Calculated properties

Rb2ZnAlAs2I (space group I-4m2), temperature: 300 / Boltzmann equation in r2SCAN / isotropic average of the lattice thermal conductivity tensor at room temperature (Boltzmann transport, r2SCAN meta-GGA) 1.51 W/mK / smallest eigenvalue of the κ_L tensor at room temperature (r2SCAN-BTE) 0.61 W/mK / ratio of largest to smallest principal lattice thermal conductivity at room temperature from the phonon Boltzmann equation at the r²SCAN level 3.23 / average phonon linewidth-to-frequency ratio at room temperature from the Boltzmann transport equation with r2SCAN 2.32 % / Wigner coherence term as a fraction of the total lattice thermal conductivity at room temperature (r2SCAN, Boltzmann transport) 7.09 %
ZnIn2GeN4 (space group Pc), temperature: 300, grain: 20 / Boltzmann equation in r2SCAN+rVV10 / isotropic average of the lattice thermal conductivity tensor at room temperature (Boltzmann transport, r2SCAN meta-GGA) 36.50 W/mK / smallest eigenvalue of the κ_L tensor at room temperature (r2SCAN-BTE) 32.05 W/mK / ratio of largest to smallest principal lattice thermal conductivity at room temperature from the phonon Boltzmann equation at the r²SCAN level 1.28 / average phonon linewidth-to-frequency ratio at room temperature from the Boltzmann transport equation with r2SCAN 0.40 % / Wigner coherence term as a fraction of the total lattice thermal conductivity at room temperature (r2SCAN, Boltzmann transport) 0.31 % / average κ_lat (r2SCAN+vdW, 300 K, grain size 20 nm) 5.1 W/mK
chalcopyrite CdSiAs2 (space group I-42d, tetragonal), temperature: 300, grain: 50 / Boltzmann equation in r2SCAN / isotropic average of the lattice thermal conductivity tensor at room temperature (Boltzmann transport, r2SCAN meta-GGA) 7.68 W/mK / smallest eigenvalue of the κ_L tensor at room temperature (r2SCAN-BTE) 7.11 W/mK / ratio of largest to smallest principal lattice thermal conductivity at room temperature from the phonon Boltzmann equation at the r²SCAN level 1.12 / average phonon linewidth-to-frequency ratio at room temperature from the Boltzmann transport equation with r2SCAN 0.99 % / Wigner coherence term as a fraction of the total lattice thermal conductivity at room temperature (r2SCAN, Boltzmann transport) 1.52 % / mean phonon thermal conductivity κ_ph at room temperature and 50 nm grain size calculated with the r2SCAN functional 2.4 W/mK
Cs2InGaTe4 (space group C2/c, monoclinic), temperature: 300 / Boltzmann equation in r2SCAN+rVV10 / isotropic average of the lattice thermal conductivity tensor at room temperature (Boltzmann transport, r2SCAN meta-GGA) 0.26 W/mK / smallest eigenvalue of the κ_L tensor at room temperature (r2SCAN-BTE) 0.18 W/mK / ratio of largest to smallest principal lattice thermal conductivity at room temperature from the phonon Boltzmann equation at the r²SCAN level 1.70 / mean phonon Γ/ω (r2SCAN+vdW, 300 K) 6.0 % / relative coherence contribution to the lattice thermal conductivity at room temperature (dispersion-corrected r2SCAN) 47 %
wurtzite ZnS (space group P63mc, hexagonal), temperature: 300 / Boltzmann equation in r2SCAN+rVV10 / isotropic average of the lattice thermal conductivity tensor at room temperature (Boltzmann transport, r2SCAN meta-GGA) 38.55 W/mK / smallest principal value of the lattice thermal conductivity tensor at room temperature from r²SCAN with van der Waals interactions 38.2 W/mK / ratio of largest to smallest principal lattice thermal conductivity at room temperature from the phonon Boltzmann equation at the r²SCAN level 1.03 / average phonon linewidth-to-frequency ratio at room temperature from the Boltzmann transport equation with r2SCAN 1.64 % / Wigner coherence term as a fraction of the total lattice thermal conductivity at room temperature (r2SCAN, Boltzmann transport) 0.18 %; vs experiment: ZnS (F-43m): thermal conductivity = 27 W/(m K) (m-ZnS grade)
Cu2ZnGeTe4 (space group Pc, monoclinic), temperature: 300 / Boltzmann equation in r2SCAN / isotropic average of the lattice thermal conductivity tensor at room temperature (Boltzmann transport, r2SCAN meta-GGA) 7.70 W/mK / smallest eigenvalue of the κ_L tensor at room temperature (r2SCAN-BTE) 7.42 W/mK / ratio of largest to smallest principal lattice thermal conductivity at room temperature from the phonon Boltzmann equation at the r²SCAN level 1.06 / average phonon linewidth-to-frequency ratio at room temperature from the Boltzmann transport equation with r2SCAN 1.18 % / Wigner coherence term as a fraction of the total lattice thermal conductivity at room temperature (r2SCAN, Boltzmann transport) 1.39 %; vs experiment: Cu2ZnGeTe4 (I-4): thermal conductivity = 3.8 W/(m K) (295 K, less the electrons' part, lattice part)
TaBO4 (space group I41/amd, tetragonal), temperature: 300 / Boltzmann equation in r2SCAN / isotropic average of the lattice thermal conductivity tensor at room temperature (Boltzmann transport, r2SCAN meta-GGA) 46.14 W/mK / smallest eigenvalue of the κ_L tensor at room temperature (r2SCAN-BTE) 43.19 W/mK / ratio of largest to smallest principal lattice thermal conductivity at room temperature from the phonon Boltzmann equation at the r²SCAN level 1.20 / average phonon linewidth-to-frequency ratio at room temperature from the Boltzmann transport equation with r2SCAN 0.65 % / Wigner coherence term as a fraction of the total lattice thermal conductivity at room temperature (r2SCAN, Boltzmann transport) 0.98 %
MgGe2O5 (space group Pnma), temperature: 300 / Boltzmann equation in r2SCAN / isotropic average of the lattice thermal conductivity tensor at room temperature (Boltzmann transport, r2SCAN meta-GGA) 7.47 W/mK / smallest eigenvalue of the κ_L tensor at room temperature (r2SCAN-BTE) 2.63 W/mK / ratio of largest to smallest principal lattice thermal conductivity at room temperature from the phonon Boltzmann equation at the r²SCAN level 6.41 / average phonon linewidth-to-frequency ratio at room temperature from the Boltzmann transport equation with r2SCAN 1.81 % / Wigner coherence term as a fraction of the total lattice thermal conductivity at room temperature (r2SCAN, Boltzmann transport) 5.85 %
zinc-blende CdSe (space group F-43m), temperature: 300 / Boltzmann equation in r2SCAN+rVV10 / isotropic average of the lattice thermal conductivity tensor at room temperature (Boltzmann transport, r2SCAN meta-GGA) 7.12 W/mK / smallest eigenvalue of the κ_L tensor at room temperature (r2SCAN-BTE) 7.12 W/mK / ratio of largest to smallest principal lattice thermal conductivity at room temperature from the phonon Boltzmann equation at the r²SCAN level 1.00 / mean phonon Γ/ω (r2SCAN+vdW, 300 K) 2.6 % / Wigner coherence term as a fraction of the total lattice thermal conductivity at room temperature (r2SCAN, Boltzmann transport) 1.74 %; vs experiment: CdSe (P63mc): thermal conductivity = 0.063 W/(cm K), or 6.3 W/(m K) (300 K)
Y3GaTe6 (space group Cmc21, orthorhombic), temperature: 300 / Boltzmann equation in r2SCAN / isotropic average of the lattice thermal conductivity tensor at room temperature (Boltzmann transport, r2SCAN meta-GGA) 1.46 W/mK / smallest eigenvalue of the κ_L tensor at room temperature (r2SCAN-BTE) 1.24 W/mK / ratio of largest to smallest principal lattice thermal conductivity at room temperature from the phonon Boltzmann equation at the r²SCAN level 1.29 / average phonon linewidth-to-frequency ratio at room temperature from the Boltzmann transport equation with r2SCAN 1.74 % / Wigner coherence term as a fraction of the total lattice thermal conductivity at room temperature (r2SCAN, Boltzmann transport) 9.52 %
scheelite-type HfGeO4, temperature: 300 / Boltzmann equation in r2SCAN / isotropic average of the lattice thermal conductivity tensor at room temperature (Boltzmann transport, r2SCAN meta-GGA) 12.39 W/mK / smallest eigenvalue of the κ_L tensor at room temperature (r2SCAN-BTE) 9.65 W/mK / ratio of largest to smallest principal lattice thermal conductivity at room temperature from the phonon Boltzmann equation at the r²SCAN level 1.43 / average phonon linewidth-to-frequency ratio at room temperature from the Boltzmann transport equation with r2SCAN 1.08 % / Wigner coherence term as a fraction of the total lattice thermal conductivity at room temperature (r2SCAN, Boltzmann transport) 3.01 %
Ag2InGaTe4 (space group I-4), temperature: 300 / Boltzmann equation in r2SCAN+rVV10 / isotropic average of the lattice thermal conductivity tensor at room temperature (Boltzmann transport, r2SCAN meta-GGA) 1.47 W/mK / smallest eigenvalue of the κ_L tensor at room temperature (r2SCAN-BTE) 1.46 W/mK / ratio of largest to smallest principal lattice thermal conductivity at room temperature from the phonon Boltzmann equation at the r²SCAN level 1.02 / average phonon linewidth-to-frequency ratio at room temperature from the Boltzmann transport equation with r2SCAN 4.30 % / Wigner coherence term as a fraction of the total lattice thermal conductivity at room temperature (r2SCAN, Boltzmann transport) 6.00 %
SrHfTaVCo2RuSb4 (space group R3m, rhombohedral), temperature: 300 / Boltzmann equation in r2SCAN / isotropic average of the lattice thermal conductivity tensor at room temperature (Boltzmann transport, r2SCAN meta-GGA) 6.39 W/mK / smallest eigenvalue of the κ_L tensor at room temperature (r2SCAN-BTE) 3.54 W/mK / ratio of largest to smallest principal lattice thermal conductivity at room temperature from the phonon Boltzmann equation at the r²SCAN level 2.20 / average phonon linewidth-to-frequency ratio at room temperature from the Boltzmann transport equation with r2SCAN 0.61 % / Wigner coherence term as a fraction of the total lattice thermal conductivity at room temperature (r2SCAN, Boltzmann transport) 2.02 %
Al2GeO5 (space group C2/c, monoclinic), temperature: 300 / Boltzmann equation in r2SCAN / isotropic average of the lattice thermal conductivity tensor at room temperature (Boltzmann transport, r2SCAN meta-GGA) 15.53 W/mK / lowest directional κ_L at room temperature (r2SCAN) 14.6 W/mK / ratio of largest to smallest principal lattice thermal conductivity at room temperature from the phonon Boltzmann equation at the r²SCAN level 1.16 / average phonon linewidth-to-frequency ratio at room temperature from the Boltzmann transport equation with r2SCAN 1.10 % / Wigner coherence term as a fraction of the total lattice thermal conductivity at room temperature (r2SCAN, Boltzmann transport) 3.77 %
Sn2As5 (space group C2/m, monoclinic), temperature: 300 / Boltzmann equation in r2SCAN / isotropic average of the lattice thermal conductivity tensor at room temperature (Boltzmann transport, r2SCAN meta-GGA) 7.61 W/mK / lowest directional κ_L at room temperature (r2SCAN) 2.16 W/mK / ratio of the largest to the smallest principal lattice thermal conductivity at room temperature calculated with r2SCAN 7.9 / average frequency-normalised phonon broadening at room temperature at the r2SCAN level 0.6 % / Wigner coherence term as a fraction of the total lattice thermal conductivity at room temperature (r2SCAN, Boltzmann transport) 0.97 %
zircon-type HfSiO4, temperature: 300 / Boltzmann equation in r2SCAN / isotropic average of the lattice thermal conductivity tensor at room temperature (Boltzmann transport, r2SCAN meta-GGA) 20.29 W/mK / smallest eigenvalue of the κ_L tensor at room temperature (r2SCAN-BTE) 19.32 W/mK / ratio of largest to smallest principal lattice thermal conductivity at room temperature from the phonon Boltzmann equation at the r²SCAN level 1.15 / average phonon linewidth-to-frequency ratio at room temperature from the Boltzmann transport equation with r2SCAN 1.00 % / Wigner coherence term as a fraction of the total lattice thermal conductivity at room temperature (r2SCAN, Boltzmann transport) 1.60 %; vs experiment: thermal conductivity = 13.3 W/(m K) (polycrystal, 97.6% dense, 303 K, laser flash and hot disk)
ZnGeN2 (space group I-42d, tetragonal), temperature: 300, grain: 20 / Boltzmann equation in r2SCAN / isotropic average of the lattice thermal conductivity tensor at room temperature (Boltzmann transport, r2SCAN meta-GGA) 64.12 W/mK / smallest eigenvalue of the κ_L tensor at room temperature (r2SCAN-BTE) 61.57 W/mK / ratio of largest to smallest principal lattice thermal conductivity at room temperature from the phonon Boltzmann equation at the r²SCAN level 1.12 / average phonon linewidth-to-frequency ratio at room temperature from the Boltzmann transport equation with r2SCAN 0.65 % / Wigner coherence term as a fraction of the total lattice thermal conductivity at room temperature (r2SCAN, Boltzmann transport) 0.51 % / mean phonon thermal conductivity κ_ph at room temperature and 20 nm grain size calculated with the r2SCAN functional 8.2 W/mK
AgAuGa2Te4 (space group I-4, tetragonal), temperature: 300 / Boltzmann equation in r2SCAN+rVV10 / isotropic average of the lattice thermal conductivity tensor at room temperature (Boltzmann transport, r2SCAN meta-GGA) 0.56 W/mK / smallest eigenvalue of the κ_L tensor at room temperature (r2SCAN-BTE) 0.50 W/mK / ratio of largest to smallest principal lattice thermal conductivity at room temperature from the phonon Boltzmann equation at the r²SCAN level 1.17 / average phonon linewidth-to-frequency ratio at room temperature from the Boltzmann transport equation with r2SCAN 6.42 % / Wigner coherence term as a fraction of the total lattice thermal conductivity at room temperature (r2SCAN, Boltzmann transport) 18.30 %
WMoS4 (space group P-6m2, hexagonal), temperature: 300 / Boltzmann equation in r2SCAN+rVV10 / isotropic average of the lattice thermal conductivity tensor at room temperature (Boltzmann transport, r2SCAN meta-GGA) 95.80 W/mK / smallest eigenvalue of the κ_L tensor at room temperature (r2SCAN-BTE) 1.76 W/mK / lattice thermal conductivity anisotropy κ_max/κ_min at room temperature (dispersion-corrected r2SCAN) 81.3 / mean phonon Γ/ω (r2SCAN+vdW, 300 K) 0.2 % / Wigner coherence term as a fraction of the total lattice thermal conductivity at room temperature (r2SCAN, Boltzmann transport) 0.04 %
Be2Si5N8 (space group Pmn21, orthorhombic), temperature: 300 / Boltzmann equation in r2SCAN / isotropic average of the lattice thermal conductivity tensor at room temperature (Boltzmann transport, r2SCAN meta-GGA) 124.77 W/mK / lowest directional κ_L at room temperature (r2SCAN) 88.8 W/mK / ratio of largest to smallest principal lattice thermal conductivity at room temperature from the phonon Boltzmann equation at the r²SCAN level 1.73 / average phonon linewidth-to-frequency ratio at room temperature from the Boltzmann transport equation with r2SCAN 0.16 % / Wigner coherence term as a fraction of the total lattice thermal conductivity at room temperature (r2SCAN, Boltzmann transport) 0.26 %
ThOBr2 (space group R3m, rhombohedral), temperature: 300 / Boltzmann equation in r2SCAN+rVV10 / isotropic average of the lattice thermal conductivity tensor at room temperature (Boltzmann transport, r2SCAN meta-GGA) 5.04 W/mK / smallest eigenvalue of the κ_L tensor at room temperature (r2SCAN-BTE) 1.54 W/mK / lattice thermal conductivity anisotropy κ_max/κ_min at room temperature (dispersion-corrected r2SCAN) 4.4 / mean phonon Γ/ω (r2SCAN+vdW, 300 K) 1.5 % / Wigner coherence term as a fraction of the total lattice thermal conductivity at room temperature (r2SCAN, Boltzmann transport) 1.00 %
CdBe4Se5 (space group I-4m2, tetragonal), temperature: 300 / Boltzmann equation in r2SCAN+rVV10 / isotropic average of the lattice thermal conductivity tensor at room temperature (Boltzmann transport, r2SCAN meta-GGA) 13.35 W/mK / smallest principal value of the lattice thermal conductivity tensor at room temperature from r²SCAN with van der Waals interactions 5.39 W/mK / lattice thermal conductivity anisotropy κ_max/κ_min at room temperature (dispersion-corrected r2SCAN) 3.2 / mean phonon Γ/ω (r2SCAN+vdW, 300 K) 0.6 % / Wigner coherence term as a fraction of the total lattice thermal conductivity at room temperature (r2SCAN, Boltzmann transport) 0.76 %
VO (space group Pbcm, orthorhombic), temperature: 300, grain: 2 / Boltzmann equation in r2SCAN (remark: without scattering by spins) / isotropic average of the lattice thermal conductivity tensor at room temperature (Boltzmann transport, r2SCAN meta-GGA) 38.74 W/mK / smallest eigenvalue of the κ_L tensor at room temperature (r2SCAN-BTE) 33.21 W/mK / ratio of largest to smallest principal lattice thermal conductivity at room temperature from the phonon Boltzmann equation at the r²SCAN level 1.46 / κ_l,avg at room temperature and grain size d = 2 nm from r²SCAN Boltzmann transport calculations 2.45 W/mK
ZnGa2GeN4 (space group I-42m, tetragonal), temperature: 300, grain: 20 / Boltzmann equation in r2SCAN / isotropic average of the lattice thermal conductivity tensor at room temperature (Boltzmann transport, r2SCAN meta-GGA) 88.61 W/mK / smallest eigenvalue of the κ_L tensor at room temperature (r2SCAN-BTE) 86.92 W/mK / ratio of largest to smallest principal lattice thermal conductivity at room temperature from the phonon Boltzmann equation at the r²SCAN level 1.06 / average phonon linewidth-to-frequency ratio at room temperature from the Boltzmann transport equation with r2SCAN 0.39 % / Wigner coherence term as a fraction of the total lattice thermal conductivity at room temperature (r2SCAN, Boltzmann transport) 0.20 % / mean phonon thermal conductivity κ_ph at room temperature and 20 nm grain size calculated with the r2SCAN functional 11.1 W/mK
HgCd2ZnSb4 (space group P21, monoclinic), temperature: 300 / Boltzmann equation in r2SCAN / isotropic average of the lattice thermal conductivity tensor at room temperature (Boltzmann transport, r2SCAN meta-GGA) 0.48 W/mK / smallest eigenvalue of the κ_L tensor at room temperature (r2SCAN-BTE) 0.43 W/mK / ratio of largest to smallest principal lattice thermal conductivity at room temperature from the phonon Boltzmann equation at the r²SCAN level 1.26 / average phonon linewidth-to-frequency ratio at room temperature from the Boltzmann transport equation with r2SCAN 5.66 % / Wigner coherence term as a fraction of the total lattice thermal conductivity at room temperature (r2SCAN, Boltzmann transport) 26.48 %
Ru3RhSb9Te3 (space group R3, rhombohedral), temperature: 300, grain: 50 / Boltzmann equation in r2SCAN / isotropic average of the lattice thermal conductivity tensor at room temperature (Boltzmann transport, r2SCAN meta-GGA) 11.87 W/mK / smallest eigenvalue of the κ_L tensor at room temperature (r2SCAN-BTE) 11.67 W/mK / ratio of largest to smallest principal lattice thermal conductivity at room temperature from the phonon Boltzmann equation at the r²SCAN level 1.05 / average phonon linewidth-to-frequency ratio at room temperature from the Boltzmann transport equation with r2SCAN 0.27 % / Wigner coherence term as a fraction of the total lattice thermal conductivity at room temperature (r2SCAN, Boltzmann transport) 0.86 % / mean phonon thermal conductivity κ_ph at room temperature and 50 nm grain size calculated with the r2SCAN functional 3.5 W/mK
MgCdZnAs2 (space group I41/acd, tetragonal), temperature: 300 / Boltzmann equation in r2SCAN+rVV10 / isotropic average of the lattice thermal conductivity tensor at room temperature (Boltzmann transport, r2SCAN meta-GGA) 1.06 W/mK / smallest eigenvalue of the κ_L tensor at room temperature (r2SCAN-BTE) 1.00 W/mK / ratio of largest to smallest principal lattice thermal conductivity at room temperature from the phonon Boltzmann equation at the r²SCAN level 1.09 / mean phonon Γ/ω (r2SCAN+vdW, 300 K) 5.1 % / relative coherence contribution to the lattice thermal conductivity at room temperature (dispersion-corrected r2SCAN) 29 %
PtSn3Se4S4 (space group P-3m1, trigonal), temperature: 300 / Boltzmann equation in r2SCAN+rVV10 / isotropic average of the lattice thermal conductivity tensor at room temperature (Boltzmann transport, r2SCAN meta-GGA) 12.55 W/mK / smallest eigenvalue of the κ_L tensor at room temperature (r2SCAN-BTE) 0.56 W/mK / lattice thermal conductivity anisotropy κ_max/κ_min at room temperature (dispersion-corrected r2SCAN) 33.0 / mean phonon Γ/ω (r2SCAN+vdW, 300 K) 1.5 % / Wigner coherence term as a fraction of the total lattice thermal conductivity at room temperature (r2SCAN, Boltzmann transport) 0.98 %
LaY3Rh3PtSbTe3 (space group R3m), temperature: 300 / Boltzmann equation in r2SCAN+rVV10 / isotropic average of the lattice thermal conductivity tensor at room temperature (Boltzmann transport, r2SCAN meta-GGA) 1.83 W/mK / smallest eigenvalue of the κ_L tensor at room temperature (r2SCAN-BTE) 1.80 W/mK / ratio of largest to smallest principal lattice thermal conductivity at room temperature from the phonon Boltzmann equation at the r²SCAN level 1.05 / average phonon linewidth-to-frequency ratio at room temperature from the Boltzmann transport equation with r2SCAN 1.50 % / Wigner coherence term as a fraction of the total lattice thermal conductivity at room temperature (r2SCAN, Boltzmann transport) 8.19 %
Cu4MgNb2Te8 (space group C222), temperature: 300 / Boltzmann equation in r2SCAN / isotropic average of the lattice thermal conductivity tensor at room temperature (Boltzmann transport, r2SCAN meta-GGA) 2.79 W/mK / smallest eigenvalue of the κ_L tensor at room temperature (r2SCAN-BTE) 1.10 W/mK / ratio of largest to smallest principal lattice thermal conductivity at room temperature from the phonon Boltzmann equation at the r²SCAN level 3.62 / average phonon linewidth-to-frequency ratio at room temperature from the Boltzmann transport equation with r2SCAN 1.30 % / Wigner coherence term as a fraction of the total lattice thermal conductivity at room temperature (r2SCAN, Boltzmann transport) 2.00 %
Cd4Sb3As (space group P21), temperature: 300 / Boltzmann equation in r2SCAN+rVV10 / isotropic average of the lattice thermal conductivity tensor at room temperature (Boltzmann transport, r2SCAN meta-GGA) 0.90 W/mK / smallest eigenvalue of the κ_L tensor at room temperature (r2SCAN-BTE) 0.78 W/mK / ratio of largest to smallest principal lattice thermal conductivity at room temperature from the phonon Boltzmann equation at the r²SCAN level 1.40 / average phonon linewidth-to-frequency ratio at room temperature from the Boltzmann transport equation with r2SCAN 4.69 % / Wigner coherence term as a fraction of the total lattice thermal conductivity at room temperature (r2SCAN, Boltzmann transport) 15.64 %
YAgO2 (space group R-3m), temperature: 300 / Boltzmann equation in r2SCAN / isotropic average of the lattice thermal conductivity tensor at room temperature (Boltzmann transport, r2SCAN meta-GGA) 15.71 W/mK / smallest eigenvalue of the κ_L tensor at room temperature (r2SCAN-BTE) 13.68 W/mK / ratio of largest to smallest principal lattice thermal conductivity at room temperature from the phonon Boltzmann equation at the r²SCAN level 1.44 / average phonon linewidth-to-frequency ratio at room temperature from the Boltzmann transport equation with r2SCAN 2.05 % / Wigner coherence term as a fraction of the total lattice thermal conductivity at room temperature (r2SCAN, Boltzmann transport) 0.79 %